HfSi3C4 (space group P3m1), at 3 GPa by DFT (PBEsol) => directional harmonic mean hole mass ⟨1/m_h*⟩⁻¹ 0.362 m0
BiIn7Au4 (space group Amm2), +1.6% biaxial strain parallel to (100) by DFT (PBEsol) => near-Fermi-level density of states (DOS, window half-width ≈ 0.4 eV) 0.363 states/eV per atom
Gd2Ag3Cd8 (space group I-42m) by PBE+U => net spin moment 0.00 μB per atom
MnPtO4 (space group Cmmm) by rVV10 => net spin moment 0.51 μB per atom
Bi2AlTlHf (space group P-4m2), (100) plane strained biaxially by -2.4%, remaining dimensions unchanged by DFT (PBEsol) => mean nearest-neighbor separation 2.943 Å, shortest center-to-vertex distance in the Bi coordination polyhedron 2.923 Å, maximum first-shell Bi–neighbour separation r_max 3.071 Å
Zr2Fe (space group I4/mcm), +0.5% uniaxial strain along [100] by DFT (r2SCAN) => unit-cell parameter c 5.745 Å, ρ 7.098 g/cm^3, mean nearest-neighbor separation 2.692 Å, shortest center-to-vertex distance in the Zr coordination polyhedron 2.692 Å, maximum first-shell Zr–neighbour separation r_max 2.706 Å, average lateral strain -0.206 %; vs experiment: unstrained Zr2Fe (I4/mcm): a = 6.369, c = 5.591 Å (powder X-ray diffraction)
antiperovskite GaFe3C by DFT (PBE) => C44 67.52 GPa, largest on-site spin moment 1.071 Bohr magnetons, VRH Poisson's ratio 0.310, polycrystalline P-wave velocity 6.675 km s⁻¹, transverse acoustic velocity v_T in polycrystalline form 3.502 km s⁻¹, θ_D from elastic constants 530.3 K
NiFe4 (space group I4/mmm) by r²SCAN+rVV10 => near-Fermi-level density of states (DOS, window half-width ≈ 0.2 eV) 0.686 states/eV per atom, spin polarization ratio near the Fermi energy -61.40 %, largest on-site spin moment 2.911 Bohr magnetons
NbTi2Ge6 (space group C222), -3% biaxial strain parallel to (010) by DFT (r2SCAN) => volume per atom 15.2 A^3/atom
TlAuO2 (space group R-3m) by DFT (PBE) => ρ 11.98 g/cm^3, mean nearest-neighbor separation 2.409 Å, a-axis length 3.411 Å
InAl5P6 (space group P31m) by RPBE (remark: doubtful) => electron band mass 0.35 m0
GaAlN2 (space group P3m1), +1% biaxial strain in the (0001) plane by HSE06@PBE => theoretical band gap 4.01 eV
AgAl3 (space group P4/mmm), -3% biaxial strain in the (001) plane by DFT (LDA) (remark: doubtful) => near-Fermi-level density of states (DOS, window half-width ≈ 0.2 eV) 0.348 states/eV per atom, average v_F 9.603 10⁵ m/s
SrGe2O5 (space group P-1) by LAK (remark: doubtful: it includes the strain energy of another functional's geometry) => ΔE_f -2.30 eV/atom
VZr2CN2 (space group I4mm) by DFT (PBE) (remark: doubtful) => volume per atom 11.5 A^3/atom
Au2Sc (space group I4/mmm) by DFT (PBEsol) => a-axis length 3.511 Å, unit-cell parameter c 8.682 Å, ρ 13.62 g/cm^3, mean nearest-neighbor separation 2.849 Å; vs experiment: a = 3.508, c = 8.725 Å (MoSi2 type)
Ni4GeSi (space group R-3m) by optB86b-vdW => volume per atom 12.8 A^3/atom
RuNiAl2 (space group P4mm), +1.5% uniaxial strain along [001] by DFT (PBE) => volume per atom 13.0 A^3/atom
InSb-IV (space group Cmcm) by DFT (PBEsol) => volume per atom 27.0 A^3/atom; vs experiment: InSb (F-43m): volume = 33.85 Å³/atom (diffraction)
Ga5CoTi (space group P4/mmm), uniaxial [001] strain of +2% by PET-OMAD-S (machine-learned potential) => elastic strain energy 1.809 meV per atom, uniaxial normal stress (compression negative) 1.930 GPa
Ti7ZrN4 (space group Amm2) by DFT (r2SCAN) => near-Fermi-level density of states (DOS, window half-width ≈ 0.4 eV) 0.475 states/eV per atom
Sn3HfS8 (space group R-3m), uniaxial [1-100] strain of -0.5% by DFT (PBE) => electron band mass 0.45 m0
Pb4SeTe3 (space group R3m) by DFT (PBEsol) => ΔE_f -0.19 eV/atom
Al2InP2Sb (space group P3m1), lattice parameters set to InAl2P2As values by PET-MAD-S 1.6 (machine-learned potential) (remark: without LO-TO splitting) => ω_max(Γ) 467 cm-1
trigonal Se (space group P3221), -1.6% biaxial strain parallel to (0001) by optB88-vdW (remark: without LO-TO splitting) => ω_max(Γ) 194 cm-1; vs experiment: unstrained Se (chain-structured selenium, P3121): highest zone-centre phonon = 236 cm⁻¹ (powder, Raman spectroscopy)
TaCuS3 (space group Pnma), -1.2% biaxial strain parallel to (001) by DFT (PBEsol) => theoretical band gap 0.21 eV; vs experiment: unstrained TaCuS3 (Pnma): band gap = 1.24 eV (photoluminescence)
rocksalt AlN, external pressure of 10 GPa by PW91 => arithmetic mean of the Voigt and Reuss shear moduli 253.8 GPa, Young's modulus E in the Hill approximation 591.3 GPa, enthalpy referenced to the hexagonal wurtzite (WZ) structure 19.92 meV per atom; vs experiment: AlN (P63mc) at ambient pressure: shear modulus = 131 GPa; AlN (hexagonal, P63mc) at ambient pressure: Young's modulus = 310 GPa
ZnSiO3 (space group R32), -1% biaxial strain parallel to (0001) by SevenNet-l3i5 (machine-learned potential) => elastic strain energy 2.596 meV per atom, half-trace of the in-plane stress tensor (compression negative) -4.553 GPa
moschelite (HgI) (space group I4/mmm) by rSCAN (remark: doubtful: it includes the strain energy of another functional's geometry) => ΔE_f -0.42 eV/atom; vs experiment: formation enthalpy = -121.34 kJ/mol for Hg2I2, or -0.3144 eV/atom (298 K)
GeHfO4 (space group Cmmm) by WC => directional harmonic mean hole mass ⟨1/m_h*⟩⁻¹ 1.681 m0
CuFe2Sb2O8 (space group P-1) by PBE+U => a-axis length 5.371 Å, b-axis lattice constant 5.439 Å, unit-cell parameter c 6.326 Å
Sb4GaVSe10 (space group Cm) by PET-MAD-S 1.6 (machine-learned potential) => minimum optical phonon frequency ω_min at the Γ point (imaginary modes negative) 12.57 cm-1